- Nb3ZrO8 (Cmmm): r2SCAN meta-GGA lattice constant a 7.082 Å, lattice constant b 9.993 Å, lattice constant c 3.540 Å, density 6.602 g/cm³, mean distance to the nearest neighbour 2.154 Å, shortest distance from Zr to its first shell of neighbours 2.184 Å
- monoclinic Ti4AlN5 (C2/m): MACE-MPA-0 (machine-learned potential) bulk modulus 248 GPa
- orthorhombic Ba2SbVO6 (Amm2), using the Pb2SbVO6 cell parameters: HSE06 hybrid DFT computed band gap 3.04 eV
- 2H-GaP: RPBE computed smallest direct gap 1.366 eV [measured: GaP (P63mc): band gap = 2.19 eV (nanostructure, film, 10 K, photoluminescence excitation)]
- trigonal Co2NiSi6 (P-3m1): WC (remark: doubtful: it includes the strain energy of another functional's geometry) energy of formation -0.53 eV per atom
- Bi-II: DFT (PBEsol) volume 32.3 Å³ per atom [measured: Bi (R-3m): volume = 35.39 Å³/atom (diffraction)]
- rutile VO2 (P4_2/mnm), (110) biaxial strain, ε = +0.75%: DFT (PBEsol) volume 9.8 Å³ per atom [measured: unstrained VO2 (P42/mnm): volume = 9.77 Å³/atom (diffraction)]
- trigonal AuPd2 (P-3m1): DFT-LDA computed band gap 0.00 eV
- zinc-blende SnSi, (111) biaxial strain, ε = -1.5%: GFN1-xTB (tight binding) energy relative to the unstrained cell 4.048 meV/atom, mean in-plane stress, positive in tension -1.596 GPa
- tetragonal TiZrO4 (P-4m2): PBE+U volume 10.9 Å³ per atom
- RbFeMo2O8 (P-3m1), +1.5% uniaxial strain along [1-100]: DFT-LDA lattice constant a 5.558 Å, lattice constant c 7.038 Å, density 4.112 g/cm³, mean distance to the nearest neighbour 1.855 Å, shortest distance from O to its first shell of neighbours 1.727 Å, longest distance from O to its first shell of neighbours 1.847 Å [measured: unstrained RbFeMo2O8 (P-3m1): a = 5.69, c = 7.48 Å]
- rhombohedral Cs4BiNbBr12 (R-3m): DFT (PBE) hole mass (harmonic mean over directions) 2.627 m_e
- orthorhombic CSi3 (Fmm2): optB88-vdW computed band gap 0.00 eV
- monoclinic Ti7NiSi8 (Pm), (001) biaxial strain, ε = -2.25%: DFT (PBEsol) longest distance from Ni to its first shell of neighbours 2.462 Å, strain normal to the (001) plane 1.910 %
- B2 RuGa (Pm-3m): r2SCAN meta-GGA density 10.50 g/cm³, mean distance to the nearest neighbour 2.598 Å, lattice constant a 3.000 Å, mean distance from the Ru site to its 8 nearest neighbours 2.598 Å [measured: a = 3.01 Å (diffraction)]
- cubic SrBaRu2O6 (Fm-3m), -4.5% biaxial strain in (001), no Poisson relaxation: DFT (PBE) (remark: doubtful) density of states within about 0.2 eV of the Fermi level 0.772 states/eV per atom, largest spin moment on one atom 0.273 μB
- tetragonal CrAsO4 (I-4), using the AlAsO4 cell parameters: DFT (PBE) computed band gap 0.00 eV
- MoSeTe (P-3m1), +1.2% biaxial strain in the (0001) plane: rev-vdW-DF2 strain normal to the (0001) plane -0.594 %
- monoclinic PbSi2 (C2/m): DFT (PBE) density 5.494 g/cm³, mean distance to the nearest neighbour 2.468 Å, lattice constant a 13.88 Å, lattice constant b 4.193 Å, lattice constant c 6.044 Å, β of the conventional cell 115.1 °
- monoclinic CaV2GeO6 (Cc): r2SCAN meta-GGA computed gap between filled and empty bands at the mesh's k-points, which can be wider than the band gap (0 if under 0.1 eV) 0.33 eV
- cubic ZrN, (001) biaxial strain, ε = +1%: r2SCAN meta-GGA volume 12.3 Å³ per atom [measured: unstrained ZrN (Fm-3m): volume = 11.99 Å³/atom (diffraction)]
- HfNbO4 (P-4m2): DFT (PBE) (remark: doubtful: it includes the strain energy of another functional's geometry) energy of formation -2.90 eV per atom
- CsCl-type RuAl, uniaxial strain ε = -2.4% along [110]: DFT (PBEsol) computed band gap 0.00 eV [measured: unstrained RuAl (Pm-3m): band gap = 0 eV (metallic, no gap)]
- rhombohedral MgGeN2 (R3m), (0001) biaxial strain, ε = -0.75%: PET-OMat-S (machine-learned potential) volume 12.2 Å³ per atom
- orthorhombic Au3CuSn4 (Pmma): DFT (PBEsol) lattice constant a 5.446 Å, lattice constant b 4.230 Å, lattice constant c 14.96 Å, density 10.88 g/cm³, mean distance to the nearest neighbour 2.739 Å
- Hf2PtS2Se4 (P3m1): rev-vdW-DF2 energy of formation -1.09 eV per atom
- cubic LiMgPtSn (F-43m): DFT-LDA density of states within about 0.2 eV of the Fermi level 0.270 states/eV per atom, mean Fermi velocity 9.669 10⁵ m/s
- monoclinic CsSrCl3 (Cm), uniaxial strain ε = +1.5% along [100]: PET-OMAD-S+D3(BJ) (machine-learned potential) volume 34.1 Å³ per atom
- hexagonal Hf4Al3C6 (P6_3/mmc): DFT (PBEsol) density of states within about 0.4 eV of the Fermi level 0.085 states/eV per atom
- NiAs-type AlAs (P6_3/mmc): PBE+D3(BJ) density of states within about 0.2 eV of the Fermi level 0.195 states/eV per atom, mean Fermi velocity 6.744 10⁵ m/s, shear modulus (Hill average) 40.21 GPa, Young's modulus (Hill average) 105.1 GPa, energy relative to the Pa-3 structure 42.32 meV/atom, Poisson's ratio (Hill average) 0.307 [measured: AlAs (F-43m): shear modulus = 44 GPa, Young's modulus = 116 GPa, Poisson's ratio = 0.27]
- trigonal TiO2 (P3_221), +2.4% biaxial strain in (0001), no Poisson relaxation: r2SCAN meta-GGA energy relative to the unstrained cell 11.91 meV/atom, mean in-plane stress, positive in tension 3.950 GPa
- trigonal In2GaP2Bi (P3m1), (0001) biaxial strain, ε = -1.5%: SevenNet-l3i5 (machine-learned potential) energy relative to the unstrained cell 3.666 meV/atom, mean in-plane stress, positive in tension -1.416 GPa